Calculated properties

When Ag8 In3 Sn1 [R3m] (ε_[0001] = +1%, uniaxial) is calculated with DFT-HSE06, the calculated band gap is 0.00 eV.
We ran HSE12s on Mn1 Ni1 O8 Te2 [P-3m1] (remark: doubtful: the run may have ended in a false, metastable or unconverged electronic or spin state) and found that its calculated band gap is 1.86 eV.
When Ca2BiInS5 [Cmc21] is calculated with GLLB-SC, the calculated band gap is 2.71 eV.
We ran TPSSh on Cu2CdGeSe3Te [Cm] and found that its calculated band gap is 0.49 eV.
We ran DFT-HSE06 on B2 Ni5 [Cmmm] (non-spin-polarized) and found that its calculated band gap is 0.00 eV.
When Ta3W2CN4 [P3m1] is calculated with BEEF-vdW, the calculated band gap is 0.00 eV.
When O7 Pb1 Ti3 [P2<sub>1</sub>/m] (ε_[100] = -3%, uniaxial) is calculated with DFT-r2SCAN, the calculated band gap is 2.36 eV.
We ran DFT-HSE06 on Br6 Ge1 K2 [I4/m] (in the unit cell of K<sub>2</sub>GeCl<sub>6</sub>) and found that its calculated band gap is 1.57 eV.
When Cu1 Ge2 Rb1 [P4<sub>2</sub>/mmc] is calculated with DFT-HSE06 (remark: doubtful: two programs disagree under PBEsol), the calculated band gap is 1.19 eV.
We ran DFT-r2SCAN on Au3 Sn1 Sr4 [Pmm2] and found that its calculated band gap is 0.00 eV.
When Au2 Cu1 [Cmcm] (ε<sub>biax</sub> = -1% in the (001) plane) is calculated with DFT-r2SCAN, the calculated band gap is 0.00 eV.
When Be5 Fe1 [F-43m] ([001] axis strained by +3%, remaining dimensions unchanged) is calculated with DFT-HSE06, the calculated band gap is 0.00 eV.
When Ga6PAs5 [C2] (+3% uniaxial strain along [100]) is calculated with QSGW, the calculated band gap is 1.67 eV.
When SrCu2GeSe4 [I-42m] (on the lattice of SrCu2GeS4) is calculated with DFT-r2SCAN, the calculated band gap is 0.50 eV.
When Nb1 S2 Se2 V1 [P-3m1] (non-spin-polarized) is calculated with optB86b-vdW, the calculated band gap is 0.00 eV.
When C8 Si7 V1 [P3m1] is calculated with DFT (LDA), the calculated band gap is 0.00 eV.
We ran rSCAN on K2NiF4-type rubidium tetrafluoromanganate(II) and found that its calculated band gap is 2.35 eV.
When Pd2AgCu2In [P-6m2] is calculated with MS1, the calculated band gap is 0.00 eV.
When V5RuGe2 [P-4m2] is calculated with HSE03, the calculated band gap is 0.00 eV.
When Al1 Cr3 Mn2 S8 [R-3m] is calculated with DFT-r2SCAN, the calculated band gap is 0.98 eV.
We ran GW (G0W0@r2SCAN) on Bi3 Li4 Sb1 Sr4 [I4mm] (ε_[100] = -0.75%, uniaxial) and found that its calculated band gap is 1.48 eV.
We ran DFT-PBEsol on Al1 H6 Lu1 [R-3m] (P = 6 GPa) and found that its calculated band gap is 1.87 eV.
We ran DFT-r2SCAN on Co1 O3 Zr1 [R-3] and found that its calculated band gap is 1.40 eV.
We ran r2SCANh on RhSnTe [P21/c] (+3% biaxial strain in the (010) plane, other dimensions held) and found that its calculated band gap is 0.64 eV.
We ran DFT-PBEsol on rocksalt yttrium antimonide (in the unit cell of USb) and found that its calculated band gap is 0.00 eV.
In experiments on unstrained O4 Ti1 Zr1 (alloy, Pbcn), the band gap is 3.65 eV (diffuse reflectance at room temperature). When O4 Ti1 Zr1 [C2/m] (ε_[001] = +3%, uniaxial) is calculated with RS-DDH, the calculated band gap is 5.00 eV.
In the lab, Br1 Hg1 I1 (alloy, Cmc21) shows a band gap of 2.7 eV (approximate absorption edge from UV-vis diffuse reflectance). We ran DD-RSH-CAM on Br1 Hg1 I1 [Cmc2<sub>1</sub>] and found that its calculated band gap is 4.19 eV.
We ran DFT-HSE06 on copper(I) hexafluoroantimonate (CuSbF<sub>6</sub>) [R-3] and found that its calculated band gap is 0.00 eV.
We ran GW (G0W0@r2SCAN) on Ca2 Hf1 O6 Ti1 [I4/m] (ε_[100] = +0.8%, uniaxial) and found that its calculated band gap is 4.87 eV.
We ran DFT-HSE06 on Ge6 Mo1 Ti2 [C222] (ε<sub>biax</sub> = -1% in the (001) plane) and found that its calculated band gap is 0.00 eV.
We ran HSEsol on Pb3ZnS4 [Pmm2] and found that its calculated band gap is 0.98 eV.
When Se2 Tl1 Y1 [R-3m] is calculated with DFT-PBEsol, the calculated band gap is 0.94 eV.